First-principles data

When yttrium incorporated on the ruthenium sublattice (Y(Ru)) in orthorhombic RuB2 (sublattice concentration 1/8) is calculated with TM, the mean density of states in a window of roughly ±0.4 eV centred on EF is 0.299 states/eV per atom.

When tetragonal In2SnS (space group I-42d) is calculated with r2SCAN+D3(BJ)-ATM, the atomic volume is 30.6 Å^3/atom.

When boron incorporated on the carbon sublattice (B(C)) in Ti2GaC MAX phase (sublattice concentration 1/8) is calculated with vdW-DF-cx, the mean density of states in a window of roughly ±0.4 eV centred on EF is 0.415 states/eV per atom.

We ran PBEsol+D3(BJ) on the (100) face of monoclinic Ca2CuF8 (space group C2/m) (13.3 Å slab) (remark: doubtful: it includes the strain energy of another functional's geometry) and found that its surface energy per unit area is 0.70 J m-2.

We ran PBEsol on platinum incorporated on the silver sublattice (Pt(Ag)) in cubic AgCu4Bi (space group F-43m) (sublattice concentration 1/4) (remark: doubtful) and found that its mean density of states in a window of roughly ±0.4 eV centred on EF is 0.294 states/eV per atom.

We ran SOGGA on Ta4GaGeC2 (space group P-6m2) (remark: doubtful: it includes the strain energy of another functional's geometry) and found that its E_f is -0.58 eV/atom.

We ran r2SCAN on a (001) film of Rh3Ni4 (about 12 Å thick ({100} on the underlying cubic axes), with Ru for the outermost Rh) and found that its mean density of states in a window of roughly ±0.2 eV centred on EF is 1.176 states/eV per atom, its spin polarization P close to the Fermi level is -19.10 % and its maximum atom-resolved spin moment is 0.953 Bohr magnetons.

We ran SOGGA on HfVSi (space group Fmmm) and found that its mean density of states in a window of roughly ±0.4 eV centred on EF is 0.585 states/eV per atom.

When Ag substituting for Cu in Cu2NiAsS4 (space group I-42m) (1 in 8) is calculated with r2SCAN, the energy of substitution is 0.70 eV.

When iron incorporated on the sulfur sublattice (Fe(S)) in rhombohedral GaS (space group R-3m) (sublattice concentration 1/26) is calculated with LDA (remark: doubtful: the run may have ended in a false, metastable or unconverged electronic or spin state), the calculated largest eigenvalue gap in the neighborhood of the Fermi level is 0.531 eV and the calculated highest occupied to lowest unoccupied eigenvalue gap is 0.000 eV. Experiment gives GaS (3-layer polytype, R-3m) a band gap of 2.55 eV (film, room-temperature photoluminescence).

When a neutral vacant cesium site (Va(Cs)) in monoclinic CsRbAgSb (space group P21/m) (32-atom simulation cell, with respect to the elemental phases) is calculated with r2SCAN, the ΔEf is 1.65 eV.

When a (100) film of MoAl (about 8 Å thick, with Si for the outermost Al) is calculated with r2SCAN, the mean density of states in a window of roughly ±0.2 eV centred on EF is 0.710 states/eV per atom.

When tetragonal SrCo2Ga2 (space group I4/mmm) is calculated with r2SCAN, the mean density of states in a window of roughly ±0.2 eV centred on EF is 0.348 states/eV per atom.

When the (101) face of tetragonal Zr4CuAs (space group P4/mcc) (8.3 Å slab) is calculated with LDA, the work function is 3.39 eV.

When monoclinic Bi2Sb2S3Te3 (space group P2/m) is calculated with r2SCAN+D3(BJ), the atomic volume is 29.8 Å^3/atom.

We ran optB88-vdW on monoclinic Ag2Al2Se3Te (space group C2) and found that its calculated largest eigenvalue gap in the neighborhood of the Fermi level is 1.343 eV and its calculated highest occupied to lowest unoccupied eigenvalue gap is 1.343 eV.